First-principles data

Formula & Space group & Case & Functional & Result & measured \\
\hline
KAl2SbO6 & Cmcm & - & r2SCAN & volume per atom 14.3 Å3/atom & - \\
Cu2MgO4 & Fd-3m & bands: r2scan & constrained RPA (on r²SCAN's bands without spin) & constrained-RPA on-site interaction U for the frontier d manifold 2.8 eV; JH (cRPA, frontier d bands) 0.37 eV; U/W for the frontier d manifold in the constrained random-phase approximation 2.05; ratio of the intersite electron-transfer energy cost to the hopping-induced orbital broadening 2.59 & - \\
Mg2O5Y2 & P21/m & nonmagnetic calculation & r²SCAN+U & theoretical E_gap 4.67 eV & - \\
TaMoMn4 & P63mc & no spin & r2SCAN & formation energy from the elements 0.16 eV/atom & - \\
VN & P63/mmc & - & r2SCAN & formation energy from the elements -1.24 eV/atom & VN (Fm-3m): formation enthalpy -52 kcal/mol, or -1.13 eV/atom (298 K) \\
NbO6SrV & Pna21 & - & r2SCAN & volume per atom 13.8 Å3/atom & - \\
CoMnNiSi & F-43m & - & r2SCAN & site magnetic moment (max.) 3.55 μB; saturation magnetic polarisation Js 1.50 T; modulus of the electron spin polarization P(EF) 7 %; energy gain of the FM state over the most stable alternative spin configuration 102.8 meV per magnetic atom & - \\
FMoNa3O4 & Pnma & - & r²SCAN+rVV10 & shear modulus G 24 GPa; elastic modulus 61 GPa & - \\
AcBaGe3 & Fmmm & - & HSE06 & theoretical E_gap 0.00 eV & - \\
BaFe2O6Ti & Cm & - & r²SCAN+U & mass density 5.47 g/cm3; energy above the lowest-energy combination of other phases 34 meV per atom & - \\
GeNi5Ti & I4mm & - & r2SCAN & formation energy from the elements -0.35 eV/atom & - \\
CoNi4 & R-3m & - & r2SCAN & site magnetic moment (max.) 1.99 μB; saturation magnetic polarisation Js 1.06 T; modulus of the electron spin polarization P(EF) 76 %; energy gain of the FM state over the most stable alternative spin configuration 22 meV per magnetic atom & Ni0.8Co0.2 (alloy, fcc, Fm-3m): saturation magnetisation 0.91 T \\
dirhodium trioxide(III) & - & nonmagnetic calculation & r²SCAN+U & volume per atom 10.4 Å3/atom & - \\
NiPt & Pmma & - & r2SCAN & site magnetic moment (max.) 1.00 μB; saturation magnetic polarisation Js 0.60 T; modulus of the electron spin polarization P(EF) 65 %; energy gain of the FM state over the most stable alternative spin configuration 43 meV per magnetic atom & Ni0.5Pt0.5 (alloy, Fm-3m): ordered moment 0.28 μB (for Ni, magnetic diffuse neutron scattering), saturation moment per atom 0.22 μB (average moment per atom) \\
BiFeMnO5Sr & P4/nmm & - & r2SCAN & formation energy from the elements -1.93 eV/atom & - \\
Al2Co2S5 & I-4 & - & r²SCAN+rVV10 & volume per atom 17.4 Å3/atom & - \\
AlTa3N6 & R-3 & - & r²SCAN+rVV10 & formation energy from the elements -1.35 eV/atom & - \\
Fe3GaIr2O9 & P63/mcm & - & r2SCAN & incompressibility 209 GPa & - \\
Fe3(PO4)(OH)6·3H2O & R3m & - & HSE06+D3 & theoretical Eg (direct) 3.69 eV; mass density 2.77 g/cm3; energy above the lowest-energy combination of other phases 38 meV per atom & - \\
AgF6Nb & Fm-3m & - & r2SCAN & mass density 3.19 g/cm3; energy above the lowest-energy combination of other phases 16 meV per atom; cohesive energy 4.67 eV/atom & - \\
In2O5W2 & P21/c & - & r²SCAN+rVV10 & volume per atom 14.5 Å3/atom & - \\
SiTe4Zn2 & I-4 & - & r²SCAN+rVV10 & shear modulus G 24 GPa; elastic modulus 59 GPa & - \\
GeHf4O16Zr3 & P-42m & - & HSE06 & theoretical E_gap 5.92 eV & - \\
Mn2OTi4 & Fd-3m & nonmagnetic calculation & r2SCAN & incompressibility 197 GPa & - \\
MnTi2F9 & P-3m1 & - & r2SCAN & volume per atom 15.3 Å3/atom & - \\
O8Ti3Zn2 & P3 & - & r2SCAN & mass density 3.72 g/cm3; energy above the lowest-energy combination of other phases 173 meV per atom; cohesive energy 5.70 eV/atom & ZnTi1.5O4 (alloy, spinel, Fd-3m): density 4.52 g/cm³ (X-ray density) \\
B4MnW4 & Immm & - & r2SCAN & mass density 14.50 g/cm3; energy above the lowest-energy combination of other phases 49 meV per atom; cohesive energy 7.01 eV/atom; N(EF) 0.30 per eV per atom & - \\
CoHf2Mn & P4/mmm & - & r2SCAN & volume per atom 15.6 Å3/atom & - \\
AgO5PRu & Pnna & - & r²SCAN+rVV10 & volume per atom 12.7 Å3/atom & - \\
α-manganese monotelluride & P63/mmc & - & HSE06 & theoretical Eg (direct) 2.15 eV & smallest direct gap 1.3 eV (NiAs type, approximate) \\
AgMoS4Tl & I-4 & - & HSE06 & theoretical E_gap 1.80 eV & - \\
AgBi2GaO5 & Pcca & - & r²SCAN+rVV10 & net magnetic moment μ 0.00 μB/atom & - \\